- Tl2NbO3F in I4mm: LAK calculated electronic band gap 2.3 eV
- Nb₈Si in I4/mmm: DFT (r2SCAN) calculated electronic band gap 0.0 eV
- AgSbGa₂S₅, free-standing 2D crystal, strained +2% along both in-plane axes: PBEsol+D3(BJ) calculated electronic band gap 0.0 eV
- Ir₄Sb₄SeS₃ in R3: DFT-PBEsol calculated electronic band gap 1.2 eV
- sodium diselenide (NaSe) in Cmce: HSE03 calculated electronic band gap 1.6 eV
- Al₃Zr₂ in Fdd2, under biaxial strain of -3% in the (001) plane: hybrid DFT (HSE06) calculated electronic band gap 0.0 eV
- InYb₃C in Pm3̄m, under uniaxial strain of -1% in the [111] direction: DFT (r2SCAN) (remark: 4f levels left out) calculated electronic band gap 0.0 eV
- Bi₃Ba₆N₂ in I4/mmm, under uniaxial strain of -1% in the [110] direction: HISS (remark: doubtful: it relaxed to a cell whose proportions differ from the given one's by over 8%) calculated electronic band gap 0.0 eV
- HfFePd6 in P4/mmm, -2.4% biaxial strain in the (001) plane, other dimensions held: hybrid DFT (HSE06) calculated electronic band gap 0.0 eV
- AlNaSiO₄ in I4̄, I4̄ atomic arrangement with 33% mixed pairs: hybrid DFT (HSE06) calculated electronic band gap 5.3 eV
- SnTe in Pnma, +3.6% shear strain between [010] and [001]: rev-vdW-DF2 calculated electronic band gap 0.0 eV; vs experiment: unstrained SnTe (NaCl type, Fm-3m): band gap 0.3 eV
- SnAu₂Sb₂ in R3̄m: hybrid DFT (HSE06) calculated electronic band gap 0.0 eV
- VLuPO in Pmma, under biaxial strain of +2% in the (100) plane, other dimensions fixed: HSEsol calculated electronic band gap 1.1 eV
- NiCo₂W in P4/mmm, uniaxial strain ∥ [001]: +2.4%, transverse dimensions constant: BLYP calculated electronic band gap 0.0 eV
- SnAl₃IrY₃Ge in P6̄: hybrid DFT (HSE06) calculated electronic band gap 0.0 eV
- Cu₂Ru₃ in R3̄m: DFT-PBEsol calculated electronic band gap 0.0 eV
- ZnBe₃Te₃S in R3m, Cm atomic arrangement with 50% mixed pairs: HSE12 calculated electronic band gap 2.8 eV
- CaPbSeS in P4mm: HISS calculated electronic band gap 1.1 eV
- K₂SI₃Br₃ in Fmm2, under biaxial strain of +2.4% in the (001) plane: hybrid DFT (HSE06) calculated electronic band gap 1.5 eV
- RuCa₄O₆ in R3̄c, under uniaxial strain of -2.4% in the [0001] direction: hybrid DFT (HSE06) calculated electronic band gap 1.6 eV
- Ge₄SSeTe₂ in Fmm2: hybrid DFT (HSE06) calculated electronic band gap 0.2 eV
- Pb₂GeSe₄ in P2₁/m: hybrid DFT (HSE06) calculated electronic band gap 1.4 eV; vs experiment: Pb2GeSe4 (I-43d): band gap 1.42 eV (optical)
- C₁₀H₈ClNO₂S in P1̄: HSE06+D3 calculated electronic band gap 5.0 eV
- YGaCO in R-3m, on the lattice of YAlCO: DFT-PBEsol calculated electronic band gap 0.9 eV
- NbTa₃K₄O₁₂ in Im3̄m, under biaxial strain of -1% in the (111) plane: hybrid DFT (HSE06) calculated electronic band gap 3.3 eV
- Cu2SnTe3 in Cm, Cm order: hybrid DFT (HSE06) calculated electronic band gap 0.0 eV
- AlB₃N₄ in Amm2: GFN1-xTB (tight binding) calculated electronic band gap 3.2 eV
- Ga₂Mn₇O₆ in C2/m: hybrid DFT (HSE06) calculated electronic band gap 0.0 eV
- CoOsZr₂ in R3̄m, under biaxial strain of +1.5% in the (110) plane: DFT (r2SCAN) (remark: not the ground state) calculated electronic band gap 0.0 eV
- MgZnHg2SeTe3 in Aem2: hybrid DFT (HSE06) calculated electronic band gap 1.0 eV
- C36H30N4 in P-1: HSE06+D3(BJ) (remark: doubtful: the cell isn't fully relaxed) calculated electronic band gap 1.1 eV
- Ag2ZnSnS3Te in Cm, +4.5% shear strain between [100] and [010]: MN15 calculated electronic band gap 2.3 eV